First-principles data

According to N12, tetragonal HfTa₂Mo (P4/mmm, no. 123) has a formation enthalpy of -0.03 eV/atom.
According to hybrid DFT (HSE06), ZrHf2CuN (P4/mmm) has a formation enthalpy of -0.72 eV/atom.
According to DFT (r2SCAN), trigonal BaTiAs₂O₈ (P3̄, no. 147) has a formation enthalpy of -2.31 eV/atom.
According to hybrid DFT (HSE06), tetragonal Cd₂PtAg (P4/mmm, no. 123) (remark: doubtful: it includes the strain energy of another functional's geometry) has a formation enthalpy of -0.26 eV/atom.
According to vdW-DF-cx, trigonal Sr₂TeI₂ (P3̄m1, no. 164) has a formation enthalpy of -2.09 eV/atom.
At the DFT (r2SCAN) level, tetragonal Sc₂ZnAl (P4/mmm, no. 123) shows a formation enthalpy of -0.47 eV/atom.
According to SCAN+rVV10, Al2NP (R3m) has a formation enthalpy of -0.85 eV/atom.
According to optB88-vdW, trigonal IrRuCu₂Al₄ (P3m1, no. 156) (remark: doubtful: it includes the strain energy of another functional's geometry) has a formation enthalpy of -0.40 eV/atom.
According to PET-OMat-S+D3(BJ) (machine-learned potential), Zr2Sn3S4Se6 (P3m1) has a formation enthalpy of -0.85 eV/atom.
According to SCAN, orthorhombic Au₃Cu₅ (Cmmm, no. 65) (remark: doubtful: it includes the strain energy of another functional's geometry) has a formation enthalpy of -0.09 eV/atom.
At the DFT-PBEsol level, tetragonal Na₂CdSnS₄ (I4̄, no. 82) shows a formation enthalpy of -0.79 eV/atom.
At the r²SCAN+D3(BJ) level, wurtzite mercury(II) sulfide (remark: doubtful) shows a formation enthalpy of -0.23 eV/atom. In experiments on HgS (phase not stated), the formation enthalpy is -58.2 kJ/mol (298 K).
According to DFT (r2SCAN), hexagonal Li₇Sb (P6̄m2, no. 187) has a formation enthalpy of -0.28 eV/atom.
According to PET-OMAD-S (machine-learned potential), Mg4SSeTe2 (P3m1) has a formation enthalpy of -1.04 eV/atom.
At the DFT-PBEsol level, ZrNb2Si2C5 (R3m) shows a formation enthalpy of 0.09 eV/atom.
At the DFT (r2SCAN) level, cubic CrFeCoSi (F4̄3m, no. 216) (remark: doubtful) shows a formation enthalpy of -0.19 eV/atom.
According to DFT (r2SCAN), GaAl6P4As3 (R3m) has a formation enthalpy of -0.66 eV/atom.
According to hybrid DFT (HSE06), 1T-molybdenum(IV) telluride (remark: doubtful: it includes the strain energy of another functional's geometry) has a formation enthalpy of -0.11 eV/atom. In the lab, MoTe2 (P21/m) shows a formation enthalpy of -84 kJ/mol (powder, 298.15 K, quoted from O'Hare and Hope).
At the DFT (LDA) level, Ga4AlP3NSb (Cm) (remark: doubtful: it includes the strain energy of another functional's geometry) shows a formation enthalpy of -0.35 eV/atom.
At the mBEEF level, trigonal Ni₈LiCu₃ (P3̄m1, no. 164) (remark: doubtful: it includes the strain energy of another functional's geometry) shows a formation enthalpy of 0.00 eV/atom.
At the PET-OMat-S (machine-learned potential) level, BeS (Fm-3m) shows a formation enthalpy of -0.53 eV/atom. Experimentally, BeS (F-43m) has a formation enthalpy of -233 kJ/mol (298 K, thermochemical tables).
At the DFT-PBEsol level, tetragonal La₂Rh₄NiPtB₂ (I4/mmm, no. 139) shows a formation enthalpy of -0.67 eV/atom.
According to DFT-PBEsol, tetragonal Ca₆MgCd₃Ga₂ (I4mm, no. 107) has a formation enthalpy of -0.34 eV/atom.
At the r²SCAN+D3(BJ)-ATM level, rhombohedral HgZn₂In₂O₆ (R3m, no. 160) (remark: doubtful: it includes the strain energy of another functional's geometry) shows a formation enthalpy of -1.41 eV/atom.